Calculated properties

compound	symmetry	case	functional	remark	result	lab value
2H-GaP	-	-	r2SCAN	-	average volume per atom 20.2 Å3/atom	GaP (F-43m): volume 20.24 Å³/atom (diffraction)
AgSbF4	Pmn21	-	r2SCAN	doubtful	hole conductivity effective mass (directional harmonic mean) 5.694 m0	-
cubic C₄H₁₂Br₄FeP	F4̄3m	at 0.5 GPa	HISS	doubtful	CBM effective mass 1.99 m0	-
trirutile Li₂TiF₆	-	+2.4% biaxial strain in the (100) plane, other dimensions held	GW (G0W0@r²SCAN)	-	calculated bandgap energy 8.79 eV	-